DFT results

According to LDA, Te substituting for I in CsKHI (space group P4mm) (1 in 8) has a unit-cell edge length a of 4.556 angstrom, a lattice parameter c of 7.469 angstrom, an average distance from the impurity site to the 6 nearest atoms of 3.397 angstrom and a per-atom volume change ΔV/V_0 of -0.156 %. At the PBE level, an antimony atom occupying a tellurium lattice site (Sb_{Te}) in CdTe (space group Imm2, #44) (+1% biaxial strain in the (110) plane, 1/16 doping) shows a ΔE_sub of 1.51 eV. At the GFN1-xTB (tight binding) level, beta-Sn (space group I41/amd) shows a volume of 22.2 Å³/atom. As measured, it has a volume of 27.06 Å³/atom (298 K, diffraction). According to r2SCAN, a sheet of TiSnTaS6 (space group R3) (2 layers) (remark: doubtful) has a workfunction of 5.70 eV. According to PBE, the (110) zinc-blende CdSe surface (thickness t = 4.4 Å) has a surface energy of 0.21 J/m^2. At the optB88-vdW level, Cl substituting for Se in Ta3NbS7Se (space group P3m1) (1 in 4) shows a density of states within about 0.4 eV of the Fermi energy of 0.605 states/eV per atom. At the PET-MAD-S 1.6 (machine-learned potential) level, the (100) surface of LaYV2O8 (space group I-4m2) (3.6 Å film) shows a surface energy of 0.65 J/m^2. At the PET-OMat-S (machine-learned potential) level, Ta2VC3 (space group I4/mmm, #139) shows a volume of 10.6 Å³/atom. At the PBEsol level, ScGaN2 (space group P2/m, #10) shows a mean interatomic distance between gallium and its 6 nearest neighbouring atoms of 2.158 angstrom. At the PBEsol level, a (110) film of GaAs (about 8 Å thick) shows an ionization potential (IP) of 5.00 eV. According to AM05, Ti substituting for Y in LaYO3 (space group P3m1) (under -1.2% of biaxial strain in the (0001) plane, 16.7% Ti) has a total magnetization of the cell of 1 μ_B and a maximum atom-resolved spin moment of 0.459 μ_B. At the PBE+D3(BJ) level, a 2D sheet of NbSe2 (space group P63/mmc, #194) (4-layer-thick film) shows a ⟨d_NN⟩ of 2.594 angstrom, a thickness d from the bottommost to the topmost atom of 21.75 angstrom and an average layer-to-layer distance of 6.121 angstrom.